Simulation summary

Task: estimate the PBEsol result for InGa₄As₃Sb₂ in No. 160 (remark: without LO-TO splitting).
Answer: highest Γ-point phonon frequency 254 1/cm

Task: estimate the r2SCAN+D3(BJ)-ATM result for SrAgSCl in No. 129 (-1.2% strain applied along the [001] axis) (remark: without LO-TO splitting).
Answer: highest Γ-point phonon frequency 276 1/cm

Task: estimate the PBEsol result for LaPd₂Al in No. 59 (remark: without LO-TO splitting).
Answer: highest Γ-point phonon frequency 312 1/cm

Task: estimate the r2SCAN+D3(BJ) result for Kr in Pm-3n (at 1.5 GPa) (remark: without LO-TO splitting).
Answer: highest Γ-point phonon frequency 125 1/cm

Task: estimate the r2SCAN result for Ba₃Sc₄O₉ in No. 166 (remark: without LO-TO splitting).
Answer: highest Γ-point phonon frequency 728 1/cm

Q: What does HSE06 give for AgCu₂VSe₄ in No. 111 (remark: without LO-TO splitting)?
A: The highest Γ-point phonon frequency is 350 1/cm.

Q: What does r2SCAN+D4 give for SrZnO2 in R-3m (remark: without LO-TO splitting)?
A: The highest Γ-point phonon frequency is 773 1/cm.

Task: estimate the SOGGA result for Rb2CaMgSb2 in P-4m2 (remark: without LO-TO splitting).
Answer: highest Γ-point phonon frequency 220 1/cm

Task: estimate the PBEsol result for CoNi₂InSb in No. 156 (remark: without LO-TO splitting).
Answer: highest Γ-point phonon frequency 299 1/cm

Q: What does HISS give for MgZr3 in I4/mmm (remark: without LO-TO splitting)?
A: The highest Γ-point phonon frequency is 265 1/cm.

Q: What does HSE06 give for Sc₂Ni₂Ge in No. 71 (ε_biax = +3% in the (010) plane) (remark: without LO-TO splitting)?
A: The highest Γ-point phonon frequency is 272 1/cm.

Q: What does rVV10 give for Sn₂PtS₃Se₃ in No. 156 (+2.4% strain applied along the [0001] axis) (remark: without LO-TO splitting)?
A: The highest Γ-point phonon frequency is 304 1/cm.

Task: estimate the r2SCAN result for Cd₄Zn₃S₆Se in No. 160 (ε_biax = -1% in the (0001) plane) (remark: without LO-TO splitting).
Answer: highest Γ-point phonon frequency 338 1/cm

Task: estimate the r2SCAN result for CoPdCu₂N in No. 123 (remark: doubtful: the run may have ended in a false, metastable or unconverged electronic or spin state; without LO-TO splitting).
Answer: highest Γ-point phonon frequency 682 1/cm

Task: estimate the SevenNet-0 (machine-learned potential) result for InAlPSb in R3m (on the lattice of InGaPSb) (remark: without LO-TO splitting).
Answer: highest Γ-point phonon frequency 401 1/cm

Q: What does PBEsol give for Sr2TiSnO6 in I4/m (remark: without LO-TO splitting)?
A: The highest Γ-point phonon frequency is 785 1/cm.

Q: What does PBEsol give for CsNa₂As in No. 160 (remark: without LO-TO splitting)?
A: The highest Γ-point phonon frequency is 205 1/cm.

Q: What does HSE06 give for CdZn3Se2Te2 in Pm (remark: without LO-TO splitting)?
A: The highest Γ-point phonon frequency is 206 1/cm.

Q: What does r2SCAN give for wurtzite AlN in P63mc (-0.5% uniaxial strain along [0001]) (remark: without LO-TO splitting)?
A: The highest Γ-point phonon frequency is 744 1/cm.
In experiments on AlN (F-43m), the highest zone-centre phonon is 646 cm⁻¹ (film, infrared spectroscopic ellipsometry).

Task: estimate the PBEsol result for Pt5In in P-62m (+0.8% biaxial strain in the (0001) plane) (remark: without LO-TO splitting).
Answer: highest Γ-point phonon frequency 183 1/cm

Task: estimate the r2SCAN result for CaAu2Si2 in I4/mmm (on the lattice of CaAu2Ge2) (remark: without LO-TO splitting).
Answer: highest Γ-point phonon frequency 361 1/cm

Q: What does r2SCAN give for Sc₂InAl₂N₅ in No. 166 (remark: without LO-TO splitting)?
A: The highest Γ-point phonon frequency is 734 1/cm.

Task: estimate the LDA result for TiAgZn in No. 187 (remark: without LO-TO splitting).
Answer: highest Γ-point phonon frequency 219 1/cm

Task: estimate the PBEsol result for PdPbF6 in R-3 (+1% biaxial strain in the (0001) plane) (remark: without LO-TO splitting).
Answer: highest Γ-point phonon frequency 543 1/cm